compound  space group  system  functional  remark  result  experiment
AlN (aluminum nitride)  -  2D slab  PBEsol  -  E_vac − E_VBM 5.41 eV  -
NbMoTe4  -  sheet  PBEsol  -  lattice constant a 3.523 Å; unit-cell parameter b 6.085 Å; average nearest-neighbor distance ⟨d_NN⟩ 2.722 Å; distance between the outermost atomic planes 3.817 Å; d_min(Nb–first shell) 2.766 Å; distance from niobium to the furthest atom in its first coordination sphere 2.777 Å  -
cubic ScTaFe2  Fm-3m, no. 225  same cell size and shape as TiTaFe2  PBE  -  Fermi-surface average of v_F 2.764 10⁵ m/s; largest on-site spin moment 0.000 μB  -
rhombohedral Ti5Al2C3  R-3m, no. 166  (10-10) biaxial strain, ε = -0.5%  PBEsol  -  volume 12.8 A^3/atom  -
Nb4Pd3P8  P-4m2  -  PBEsol  -  DOS within ~0.4 eV of E_F 0.421 states/eV per atom  -
hexagonal BiTeCl (bismuth telluride chloride)  P63mc, no. 186  (0001) biaxial strain, ε = +4.5%  PBE+D3(BJ)  -  calculated direct band gap 0.992 eV  BiTeCl (P63mc): band gap = 0.77 eV (an absorption edge that doping may raise slightly, at 5 K, by infrared transmission, on thin flakes)
tetragonal Hg2BrI  I4mm, no. 107  same cell size and shape as Hg2ClI  r²SCAN  -  average nearest-neighbor distance ⟨d_NN⟩ 2.620 Å; mean first-shell distance at the Br site 2.583 Å  -
InAl3P2As2  R3m  -0.75% biaxial strain in the (0001) plane  PBEsol  -  volume 22.6 A^3/atom  -
orthorhombic W2MoO9  Cmmm, no. 65  (001) biaxial strain, ε = +1.2%  SevenNet-l3i5 (machine-learned potential)  -  volume 16.0 A^3/atom  -
Zr2CrB2  P4/mbm  spins ferromagnetic  WC  -  total magnetic moment per atom 0.17 μB/atom  -
tetragonal NbCoNiAl  P4mm, no. 99  -  PBE  -  ρ_calc 7.581 g/cc; average nearest-neighbor distance ⟨d_NN⟩ 2.515 Å; lattice constant a 2.785 Å; lattice parameter c 6.706 Å; average nearest-neighbor distance at the 14-coordinate Nb site 2.823 Å  -
orthorhombic Cs2Pb2F3Br3  Pmm2, no. 25  -  revPBE  -  direction-averaged hole mass m_h (harmonic mean) 0.842 mₑ  -
trigonal InAl2Sb3  P3m1, no. 156  uniaxially strained by +0.5% along [0001]  PBEsol  -  frequency of the lowest Γ-point optical mode (negative values denote imaginary frequencies) 35.75 1/cm  -
tetragonal ZrWO5  I4mm, no. 107  -  HSE06@PBE  -  calculated E_gap 3.19 eV  -
cubic HgTe (mercuric telluride)  F-43m, no. 216  -  PET-MAD-S 1.6 (machine-learned potential)  -  volume 35.6 A^3/atom  volume = 33.85 Å³/atom (diffraction)
tetragonal Fe2Sb  P4/nmm, no. 129  -  rVV10  not the ground state  total magnetic moment per atom 0.00 μB/atom  -
orthorhombic Bi2Se3 (bismuth triselenide)  Pnma, no. 62  (100) biaxial strain, ε = +2%  GFN1-xTB (tight binding)  -  elastic strain energy 6.777 meV/atom; half-trace of the in-plane stress tensor (compression negative) 2.099 GPa  -
rhombohedral CaAl2HfO6  R32, no. 155  -  PBE  -  volume 10.1 A^3/atom  -
WS2 (tungsten disulphide)  -  2D slab, +1.6% in-plane uniaxial strain perpendicular to the shortest lattice vector  PET-OMat-S (machine-learned potential)  -  elastic strain energy 2.829 meV/atom; uniaxial stress (tension positive) 1.975 N/m  -
rhombohedral Al2AsP  R3m, no. 160  -  PBEsol  -  volume 21.6 A^3/atom  -
rhombohedral GeBi2S2Te2  R3m, no. 160  -  r²SCAN  doubtful: it includes the strain energy of another functional's geometry  formation energy 0.05 eV atom⁻¹  -
orthorhombic Li4ZrS3O  Cmc21, no. 36  uniaxially strained by -1.6% along [100]  PBE  -  calculated E_gap 2.68 eV  -
tetragonal NbO2 (niobium dioxide)  I41/amd, no. 141  uniaxially strained by +1% along [110]  PET-MAD-S 1.6 (machine-learned potential)  -  volume 12.0 A^3/atom  unstrained NbO2 (I41/a): volume = 11.69 Å³/atom (diffraction)
hexagonal ZnTe (zinc telluride)  P63mc, no. 186  -  HSE06@PBE  -  calculated direct band gap 2.235 eV  ZnTe (F-43m): band gap = 2.39 eV (2 K)
monoclinic GeSi3C3Sn  Cm, no. 8  (100) biaxial strain, ε = +1%  PET-OMat-S (machine-learned potential)  -  volume 14.3 A^3/atom  -
orthorhombic Pt3Cd3In2  Pmm2, no. 25  -  PET-OMAD-S (machine-learned potential)  -  formation energy -0.19 eV atom⁻¹  -
cubic ErNi4As12  Im-3, no. 204  -  PBE  -  volume 18.0 A^3/atom  -
trigonal MgZnSSe  P3m1, no. 156  uniaxially strained by +1.6% along [0001]  PBEsol0  -  calculated E_gap 3.57 eV  -
tetragonal Ti10FeSb5  I422, no. 97  -  PBE  -  calculated gap between occupied and unoccupied bands at the sampled k-points (may overestimate the band gap, reported as 0 below 0.1 eV) 0.00 eV  -
tetragonal SnSi4Ge5  I-4, no. 82  uniaxially strained by +0.5% along [001]  AM05  -  m_e* 0.26 mₑ  -
monoclinic PtPdAu2  P2/m, no. 10  uniaxially strained by -0.75% along [100]  EAM (force field)  -  elastic strain energy 0.264 meV/atom; stress along the uniaxial loading direction (positive for tension) -0.714 GPa  -
MgZn2O3  Cmc21  +1.6% uniaxial strain along [010]  PBE  -  volume 12.4 A^3/atom  -